Computed values

DFT (PBEsol) gives a slab model of the (010) surface of Sc6SiSe5 (film thickness ~12 Å, {110}-oriented with respect to the parent cubic axes, Y in place of the outermost Sc) an average nearest-neighbour interatomic distance of 2.656 Å, a height difference Δz between the highest and lowest atoms of 9.989 Å and a distance from a substituted site to the nearest host atom in the film of 2.665 Å. DFT (r2SCAN) predicts that Sn on the In site in In2GaAl3Sb6 (space group P2, no. 3) (on 1 of 4 sublattice sites) has a calculated widest gap in the density of states around E_F of 0.408 eV and a calculated HOMO-LUMO gap of 0.000 eV. DFT (r2SCAN) gives Mg5CuO6 (space group C2/m, no. 12) a cell length a of 5.244 Å, a cell length b of 8.795 Å and a lattice parameter c of 5.248 Å. PBEsol+DMFT predicts that Au on the Pt site (next to 11 Pt and 1 Ti) in TiPt8 (space group I4/mmm, no. 139) (Au doping level: 12.5%) has a largest persistent d-electron local moment in the paramagnet of 0.050 Bohr magnetons and a largest instantaneous d-shell magnetic moment of 1.542 Bohr magnetons. hybrid DFT (HSE06) gives Mn substituting for Ti in orthorhombic LaTiO3 (space group Pnma) (1 in 8) a net magnetic moment of the simulation cell (spin only) of 3 Bohr magnetons and a maximum spin magnetic moment on a single atom of 4.315 Bohr magnetons. DFT (r2SCAN) gives Ti2NbIn (space group Fm-3m, no. 225) a cell length a of 6.595 Å, a density of 7.028 g/cm^3, an average nearest-neighbour interatomic distance of 2.856 Å and a shortest interatomic distance of 2.856 Å. DFT (r2SCAN) predicts that ThCr2Si2-type GdIr2Si2 (remark: not the ground state) has a volume per atom of 16.6 Å³ per atom. DFT (PBEsol) predicts that Gd on the Ba site in cubic perovskite BaNbO3 (space group Pm-3m, no. 221) (on 1 of 8 sublattice sites) has a cell length a of 4.067 Å and a volumetric strain based on volume per atom of -0.439 %. hybrid DFT (HSE06) predicts that the (001) surface of HfAg (space group P4/nmm) (19.6 Å film) has a work function of 4.30 eV. DFT (r2SCAN) gives the (110) surface of ZnCN2 (space group I-42d) (12.4 Å film) a calculated E_g of 3.48 eV. Experimentally, bulk ZnCN2 (I-42d) has a band gap of 4.32 eV (indirect gap). DFT (r2SCAN) gives a neutral Nb vacancy (site 1 of 2) in Nb4GeC2Sb (space group P-6m2) (32-atom cell) a density of states N(E) averaged over approximately E_F ± 0.4 eV of 0.421 states/eV per atom. DFT (r2SCAN) gives the Sr2Ca4La (11-20) surface (space group P3m1, no. 156) (film thickness 9.7 Å) a work function of 2.70 eV. PET-OMAD-S (machine-learned potential) gives a neutral P interstitial in BaPt2P2 (space group I4/mmm) (25-atom cell, from the pure elements) a ΔE_f of 1.64 eV. MACE-MPA-0 (machine-learned potential) gives Ti on the Cr site in chromium antimony triselenide (space group Pnma, no. 62) (on 1 of 8 sublattice sites) a substitution energy of -1.40 eV. r2SCAN50+SOC gives Cu2CdSiS3Se (space group Cm, no. 8) a calculated widest gap in the density of states around E_F of 4.967 eV and a calculated HOMO-LUMO gap of 4.967 eV. DFT (r2SCAN) gives the AuCuIn4 (101) surface (space group P4/mmm, no. 123) (film thickness 7.4 Å) an average nearest-neighbour interatomic distance of 2.745 Å, an extent of the slab's atomic coordinates along the surface normal of 5.546 Å and a shortest interatomic distance of 2.722 Å.